Compound  Space group  Case  experiment  Method  Volume per atom [Å³/atom]
rhombohedral SiBiTe3  #148  -  -  SCAN+rVV10  33.4
tetragonal cadmium germanium nitride (CdGeN2)  #122  +0.8% biaxial strain in the (001) plane  -  r²SCAN  13.2
bismuthinite (Bi2S3)  Pnma  +0.75% biaxial strain in the (100) plane  unstrained Bi2S3 (Pnma): volume 25.11 Å³/atom (diffraction)  r²SCAN+D3(BJ)-ATM  25.4
SrCu2Ga  C2/m  -  SrCu2Ga (R-3m): volume 20.96 Å³/atom (diffraction)  GGA-PBEsol  20.2
orthorhombic Zn5Hg2S6Se  #44  -  -  PET-OMat-S (machine-learned potential)  22.4
cubic MnIrCoGe  #216  -  -  PET-OMat-S (machine-learned potential)  13.3
rhombohedral Pb2IrBiO6  #148  -  -  r²SCAN  14.5
Ti2RuZn  P4/mmm  -  -  PET-OMAD-S (machine-learned potential)  14.6
tetragonal FeCoS2  #115  -  -  rVV10  16.2
orthorhombic C4Ge3Si3  #44  -  -  GFN1-xTB (tight binding)  14.6
rhombohedral Ga3VO7  #160  -  -  GFN1-xTB (tight binding)  11.9
zircon-type ScVO4  I41/amd  at 6 GPa  ScVO4 (I41/amd) at ambient pressure: volume 11.79 Å³/atom (296 K, diffraction)  HSE  11.3